Computed values

With r²SCAN, we obtain for Nb substituting for Hf (site 3 of 3) in Hf5Al2C3 [R-3m] (20% Nb) an electronic density of states near the Fermi level (within about 0.4 eV) of 0.287 states/eV per atom.
With GGA-PBE, we obtain for a free-standing 2D crystal of 2H-WSSe (2 layers) (remark: doubtful) an E_vac − E_VBM of 4.17 eV.
With WC, we obtain for monoclinic Pb₃Se₂Te [C2/m, monoclinic] a calculated E_gap of 0.44 eV.
With GGA-PBE, we obtain for γ-iron disilicide a mean atomic volume of 13.0 Å3/atom. In the lab, FeSi2 (P4/mmm) shows a volume of 12.88 Å³/atom (diffraction).
Calculations on zinc-blende gallium(III) arsenide [F4̄3m, cubic] with GGA-PBEsol yield a longitudinal wave speed c_L in a polycrystal of 4.785 km/s, a polycrystalline transverse sound velocity of 2.759 km/s and a θ_D from the mean sound velocity of 320.0 K. As measured, GaAs (F-43m) has a longitudinal speed of sound of 5.2 km/s (293 K), a transverse speed of sound of 3.35 km/s (single crystal, 300 K, piezoelectrically active shear mode) and a Debye temperature of 350 K.
Calculations on C_N in tetragonal FeSrNO₂ [P4/mmm, tetragonal] (25% C) with GGA-PBE yield a cell length a of 4.002 Å, a c of 3.618 Å, an average distance from the impurity site to the 2 nearest atoms of 1.793 Å and a per-atom volume change ΔV/V_0 of 0.894 %.
With PBE+D3, we obtain for the (110) surface of MgO [Fm-3m] (6.0 Å film) a calculated E_gap of 1.98 eV. Experiment gives bulk MgO (rock-salt, Fm-3m) a band gap of 7.8 eV (approximate).
Calculations on the (100) orthorhombic Zn₃CdMgSe₅ surface [Imm2, orthorhombic] (6.1 Å film) with BLYP yield an electron affinity of 3.37 eV.